{"formula": "CrVO4-type iron(III) phosphate", "case": "(001)-plane biaxial strain: -1%", "experiment": "FePO4 (Pnma): ordered moment = 4.15 μB (for Fe, at 2 K, by neutron diffraction, on a powder)", "xc": "PBEsol", "maximum local spin moment [μ_B]": 3.867}
{"formula": "rutile vanadium(IV) oxide", "sg": "P42/mnm", "xc": "BLYP", "DOS within ~0.2 eV of E_F [states/eV per atom]": 0.502, "spin polarisation near the Fermi level [%]": 89.94, "maximum local spin moment [μ_B]": 0.821}
{"formula": "sodium magnesium trifluoride", "sg": "Cmcm", "case": "unrelaxed symmetry: Cmcm", "experiment": "bulk modulus = 54 GPa (powder, high-pressure XRD equation of state extrapolated to zero pressure)", "xc": "PBEsol", "K_0 [GPa]": 65}
{"formula": "BaSrHf2O6", "sg": "P4/mmm", "case": "(110)-plane biaxial strain: -1.5%", "xc": "PBEsol", "hole eff. mass (directional harmonic avg.) [mₑ]": 1.176, "energy difference ΔE with respect to the unstrained lattice [meV per atom]": 7.387, "mean in-plane normal stress in the tension-positive convention [GPa]": -5.543}
{"formula": "tungstic oxide", "sg": "P21/c", "xc": "revTPSS", "hole eff. mass (directional harmonic avg.) [mₑ]": 2.085}
{"formula": "monostrontium ruthenate", "sg": "I4/mcm", "case": "uniaxially strained by -1.2% along [100]", "experiment": "unstrained SrRuO3 (perovskite): saturation moment per atom = 0.32 μB (approximate, ground state)", "xc": "r2SCAN", "magnetic moment [μB/atom]": 0.40}
{"formula": "Pt2Ni2GeSi3", "sg": "Pm", "case": "uniaxially strained by +2% along [100]", "xc": "PET-OMat-S (machine-learned potential)", "atomic volume [A^3/atom]": 14.1}
{"formula": "B2NP", "sg": "P-6m2", "xc": "rev-vdW-DF2", "atomic volume [A^3/atom]": 12.3}
{"formula": "YGa4BN6", "sg": "P3m1", "xc": "PBEsol", "atomic volume [A^3/atom]": 11.4}
{"formula": "B2 LuIr", "case": "+1% equibiaxial strain in (001), other strain components zero", "xc": "PET-OMat-S (machine-learned potential)", "energy difference ΔE with respect to the unstrained lattice [meV per atom]": 3.742, "mean in-plane normal stress in the tension-positive convention [GPa]": 3.119}
{"formula": "NbW3O8", "sg": "Cmmm", "xc": "PET-OMAD-S (machine-learned potential)", "atomic volume [A^3/atom]": 11.2}
{"formula": "ZrMoN2", "sg": "Pmma", "xc": "SevenNet-l3i5 (machine-learned potential)", "relative energy vs. the P-3m1 ordering with 25% heteroatomic pairs [meV per atom]": -67.35}
{"formula": "Rb3GdO3", "sg": "I-43m", "xc": "PBE+U", "formation energy from the elements [eV atom⁻¹]": -2.02}
{"formula": "TiSiC2", "sg": "P63mc", "xc": "r2SCAN", "formation energy from the elements [eV atom⁻¹]": -0.26}
{"formula": "AuCuSn8", "sg": "C222", "case": "+0.5% uniaxial strain along [010]", "xc": "SevenNet-0 (machine-learned potential)", "atomic volume [A^3/atom]": 25.5}
{"formula": "rock-salt niobium(IV) carbide", "sg": "Fm-3m", "experiment": "bulk modulus = 307 GPa (initial value from lattice parameter compression, shock-based marker pressure scale, high-pressure X-ray diffraction)", "xc": "MACE-MPA-0 (machine-learned potential)", "K_0 [GPa]": 335}
{"formula": "In2GaAlAs4", "sg": "Pmm2", "case": "(010)-plane biaxial strain: +1.2%", "xc": "PBEsol", "a [Å]": 4.203, "unit-cell edge length b [Å]": 4.127, "unit-cell parameter c [Å]": 11.91, "density [g/cm^3]": 5.033, "average nearest-neighbour interatomic distance [Å]": 2.540, "smallest first-neighbour distance of gallium [Å]": 2.496}
{"formula": "SrCo6B4", "sg": "P6/mmm", "xc": "PBE", "atomic volume [A^3/atom]": 11.7}
{"formula": "B4N3P", "sg": "Cm", "case": "(001)-plane biaxial strain: -1.5%", "xc": "PBEsol", "lowest optical-branch frequency at the BZ center (negative for an imaginary mode) [cm⁻¹]": 287.4, "relative permittivity ε_r (electronic contribution, averaged over directions)": 6.906, "direction-averaged n(0)": 2.628}
{"formula": "bismuth(III) phosphate", "sg": "Cmcm", "case": "(010)-plane biaxial strain: +2.25%", "xc": "PBEsol", "d_max from Bi to its first coordination shell [Å]": 2.664, "ε_zz (z normal to the (010) plane) [%]": -1.062}
{"formula": "2H-copper indium oxide", "case": "ε = +3% along [0001], all other strain components zero", "xc": "AM05", "energy difference ΔE with respect to the unstrained lattice [meV per atom]": 10.48}
{"formula": "SrNbO3", "sg": "Imma", "xc": "r2SCAN+rVV10", "DOS within ~0.2 eV of E_F [states/eV per atom]": 0.268}
{"formula": "HfZrGe2O8", "sg": "I-4", "case": "(001)-plane biaxial strain: -1%", "xc": "r2SCAN", "energy difference ΔE with respect to the unstrained lattice [meV per atom]": 3.545, "mean in-plane normal stress in the tension-positive convention [GPa]": -5.128}
{"formula": "CsY2CAs", "sg": "P4mm", "case": "(001)-plane biaxial strain: +1%", "xc": "HSE06@PBE", "calculated bandgap energy [eV]": 1.15}